Computed values

crystal; symmetry; method; computed band gap [eV]; experiment
LaAlO3; P-6m2; HSEsol; 2.96; LaAlO3 (R-3c): band gap = 5.6 eV (single crystal, optical measurement)